Computed values

When the Fe-Pt compound Fe2Pt7 (P-31m) (uniaxial [0001] strain of +1.5%) is calculated with DFT-PBEsol, the mean transverse strain is -0.441 %.

We ran r2SCAN+rVV10 on C14H16Cl2N2O6 (P-1) (at a pressure of 0.5 GPa) and found that its volume is 8.9 Å³/atom. In experiments on C14H16Cl2N2O6 (P-1) at ambient pressure, the volume is 9.91 Å³/atom (180 K, diffraction).

We ran DFT-PBEsol on the hafnium lead oxide Hf3PbO (Cmcm) (-1% biaxial strain parallel to (010)) and found that its density of states within about 0.2 eV of the Fermi level is 0.545 states/eV per atom and its mean in-plane stress, positive in tension is -1.270 GPa.

When Mn4GeC2As (P-6m2) is calculated with DFT-PBEsol, the magnetic moment is 0.84 μB/atom.

When C4H5BrClN3 (P-1) (+3% biaxial strain parallel to (001)) is calculated with PET-OMAD-S+D3(BJ) (machine-learned potential), the energy relative to the unstrained cell is 2.094 meV/atom and the mean in-plane stress, positive in tension is 0.818 GPa.

We ran hybrid DFT (HSE06) on the barium lead titanium oxide Ba2PbTiO6 (Fm-3m) (+1% biaxial strain parallel to (001)) and found that its calculated band gap is 2.79 eV.

When SrPd2GeP (I4mm) is calculated with DFT (LDA) (remark: doubtful: it includes the strain energy of another functional's geometry), the formation energy is -0.83 eV/atom.

When the Ti-Co-Zn-Al compound Ti2Co4ZnAl (P4/mmm) is calculated with DFT-PBEsol, the volume is 11.8 Å³/atom.